Ti$_{2}$VMoC$_{4}$ in No. 160 by SevenNet-l3i5 (machine-learned potential) => bulk modulus B$_{0}$ 272 GPa
SrMgZnGa$_{2}$ in No. 119 by DFT-PBEsol => average volume per atom 21.4 A^3/atom
In2BP3 in I-4m2, -3.6% biaxial strain in the (001) plane by PET-OMAD-S (machine-learned potential) => strain energy 22.15 meV per atom, average in-plane stress (tensile positive) -5.184 GPa
Zn3ScS4 in Cmmm by DFT-PBEsol => average volume per atom 16.6 A^3/atom
Sc$_{4}$InC$_{2}$S in No. 187 by PET-MAD-S 1.6 (machine-learned potential) => second-order elastic constant C$_{44}$ 56.89 GPa, Poisson's ratio (Voigt–Reuss–Hill average) 0.195, longitudinal sound velocity v$_{l}$ (polycrystalline) 6.399 km s⁻¹, v$_{t}$ (polycrystal) 3.939 km s⁻¹, Debye temperature from elastic constants 503.6 K
Pt$_{5}$GaP in No. 123, -4.5% uniaxial strain along [110] by rMS-RPBEl => electronic DOS in a window of about ±0.2 eV centered on the Fermi energy 0.208 states/eV per atom, strain energy 37.75 meV per atom, uniaxial normal stress (compression negative) -18.98 GPa
Ba$_{5}$RaAs$_{3}$I$_{3}$ in No. 8 by N12-SX (remark: doubtful: it includes the strain energy of another functional's geometry) => mixing energy relative to Ra$_{2}$AsI and Ba$_{2}$AsI in the R-3m structure 1.679 meV per atom
Zr2InGa in P4/mmm by DFT-PBEsol => second-order elastic constant C$_{13}$ 77.83 GPa, second-order elastic constant C$_{33}$ 176.8 GPa, second-order elastic constant C$_{44}$ 85.28 GPa, Poisson's ratio (Voigt–Reuss–Hill average) 0.289, longitudinal sound velocity v$_{l}$ (polycrystalline) 4.853 km s⁻¹, v$_{t}$ (polycrystal) 2.645 km s⁻¹
tetragonal BeAg₂PbTe₄ in I4̄2m, tetragonal by PET-OMAD-S (machine-learned potential) => bulk modulus B$_{0}$ 44 GPa
Ru$_{2}$Ni in No. 164, +2.4% biaxial strain in the (0001) plane by DFT (LDA) => electronic DOS in a window of about ±0.2 eV centered on the Fermi energy 1.465 states/eV per atom, mean magnitude of the group velocity on the Fermi surface 3.457 10⁵ m/s
ZnTiN$_{2}$ in No. 122, +1.12% shear strain between [001] and [100] by DFT-PBEsol => lowest zone-center optical phonon frequency (negative if imaginary) 151.8 cm⁻¹, mean high-frequency relative permittivity 8.204, long-wavelength index of refraction (isotropic average) 2.864
Hg3S2Se in Cmc21 by r²SCAN0 => calculated bandgap energy 0.98 eV
MgZrZn in No. 129, +3.6% biaxial strain in the (001) plane by DFT-HSE06 => calculated bandgap energy 0.00 eV
Be$_{3}$HgTe$_{4}$ in No. 215, -1.5% biaxial strain in the (110) plane by GFN1-xTB (tight binding) => strain energy 5.405 meV per atom, average in-plane stress (tensile positive) -2.445 GPa
Cd$_{3}$PbSTe$_{3}$ in No. 156 by DFT (LDA) => formation energy per atom -0.32 eV/atom
Cs2Na2Mg4SbAs3 in I4mm by B1WC => calculated bandgap energy 1.58 eV
LiHgBiF$_{6}$ in No. 143 by DFT-r2SCAN => static dielectric constant κ 35.0
Ca3PtO4 in I4/mmm by RS-DDH => calculated bandgap energy 3.76 eV
Na$_{2}$HfAs$_{2}$ in No. 164 by DFT-PBEsol (remark: without LO-TO splitting) => highest optical phonon frequency at Γ 216 cm⁻¹
XeBr$_{2}$ in No. 139 by r²SCAN+D3(BJ) => calculated bandgap energy 2.19 eV
rocksalt NaBr in No. 225 by HSEsol => calculated bandgap energy 5.30 eV; vs experimental value: band gap = 7.1 eV
InPS$_{3}$Se in No. 1, -3% uniaxial strain along [001] by DFT-r2SCAN => a-axis lattice constant 5.838 Å, b 5.925 Å, length of lattice vector c 5.918 Å, volumetric mass density 3.461 g/cm^3, average nearest-neighbor distance 2.150 Å, smallest first-neighbour distance of sulfur 2.043 Å
CaSrAu$_{4}$ in No. 12 by HISS => calculated bandgap energy 0.00 eV
AgH$_{3}$N$_{3}$C$_{3}$O$_{3}$Cl in No. 160 by HISS => calculated bandgap energy 6.35 eV